DFT results

compound	symmetry	system	functional	remark	result	expt.
ZnRhHf$_4$	No. 123	(001) biaxial strain, ε = +2%	optB86b-vdW	-	average volume per atom 19.1 Å3/atom	-
MnTe	No. 136	-	MS-B86bl	not the ground state	average volume per atom 34.4 Å3/atom	MnTe (P63/mmc): volume 24.89 Å³/atom (diffraction)
Ni$_3$CuMo$_2$Ti$_6$	No. 107	-	EAM (force field)	doubtful: the cell and its end members may not have kept one structure	Ti$_3$MoCu$_2$–Ti$_3$MoNi$_2$ mixing energy (P4/mmm endmembers as reference) 0.413 meV/atom	-
SrCdSn₂O₆	R3, No. 146	-	TASK	-	calculated energy band gap 2.81 eV	-
RhLa$_2$CaBa	No. 123	-	PBEsol	without LO-TO splitting	highest-frequency Γ mode without LO–TO splitting 185 1/cm	-
thortveitite (Sc$_2$Si$_2$O$_7$)	No. 12	-	r2SCAN	doubtful: two programs disagree under PBEsol	mean κ$_{lat}$ (T = 300 K) 10.28 W/(m·K); isotopically pure lattice thermal conductivity κ$_{pure}$ at 300 K, averaged over x, y and z 10.29 W/(m·K)	thermal conductivity 9.3 W/(m K) (polycrystal, 295 K, steady-state thermoreflectance)
PdSrBr$_6$	No. 166	-	HSE06	-	calculated direct gap E$_g$,dir 1.176 eV	-
Ta2NiIrPt2Zn2	C222	+1.6% biaxial strain in the (001) plane	SOGGA	-	electronic density of states near the Fermi level (within about 0.2 eV) 0.608 states/eV per atom; strain energy per atom 10.04 meV/atom; average in-plane stress (σ$_{xx}$ + σ$_{yy}$)/2 (tensile > 0) 7.034 GPa	-
Al$_3$BN$_2$P$_2$	No. 156	-	optB86b-vdW	-	average volume per atom 13.2 Å3/atom	-
In$_2$Mn	No. 123	-	HSE03	-	calculated energy band gap 0.00 eV	-
AuFeI4	I-4	-	AM05	not the ground state	ΔE$_f$ -0.25 eV/atom	-
FeOCl-type TiNBr	-	-	rev-vdW-DF2	-	lowest ω$_{opt}$(Γ) (< 0 if imaginary) 68.19 1/cm; mean κ$_{lat}$ (T = 300 K) 10.04 W/(m·K); isotopically pure lattice thermal conductivity κ$_{pure}$ at 300 K, averaged over x, y and z 10.20 W/(m·K)	-
Zn$_2$Pt$_3$Ta	No. 123	-	r2SCAN-L	-	calculated energy band gap 0.00 eV	-
BiIrTi$_6$	No. 200	(001) biaxial strain, ε = +1.5%	PET-OMat-S (machine-learned potential)	-	strain energy per atom 5.424 meV/atom; average in-plane stress (σ$_{xx}$ + σ$_{yy}$)/2 (tensile > 0) 3.199 GPa	-
Rh$_2$LaB$_2$N	No. 139	-	HSE06	-	elastic stiffness c33 349.4 GPa; elastic stiffness c44 80.44 GPa; Voigt-Reuss-Hill Poisson ratio ν$_{VRH}$ 0.316; polycrystalline P-wave velocity 6.286 km s⁻¹; speed of sound (shear waves, polycrystal) 3.260 km s⁻¹; Debye temperature derived from elastic moduli 469.3 K	-
Pd$_3$Ca$_2$	No. 71	-	r2SCAN+rVV10	-	electronic density of states near the Fermi level (within about 0.2 eV) 0.321 states/eV per atom	-
Cu$_2$SrGe	No. 166	-	PBEsol	-	incompressibility 63 GPa	-
CdAg$_2$GeS$_2$Se$_2$	No. 5	-	HSE06	-	ΔE$_f$ -0.42 eV/atom	-
PdPtZr$_2$Ge$_2$	No. 187	-	r2SCAN	-	ΔE$_f$ -0.84 eV/atom	-
CaGe$_4$O$_9$	No. 5	-	MACE-MPA-0 (machine-learned potential)	-	average volume per atom 12.6 Å3/atom	-
BrF$_5$	No. 36	at 3 GPa	rVV10	without LO-TO splitting	highest-frequency Γ mode without LO–TO splitting 627 1/cm	-
Na2HOCl	P21/m	-	r2SCAN	-	calculated energy band gap 4.69 eV	-
Zr8AgAuIn2	C2/m	+3% biaxial strain in the (001) plane	r2SCAN+SOC	doubtful	strain energy per atom 7.700 meV/atom	-
CuAu-ordered InCuSe$_2$	-	(001) biaxial strain, ε = -3%	r2SCAN	-	strain energy per atom 9.648 meV/atom; average in-plane stress (σ$_{xx}$ + σ$_{yy}$)/2 (tensile > 0) -2.151 GPa	-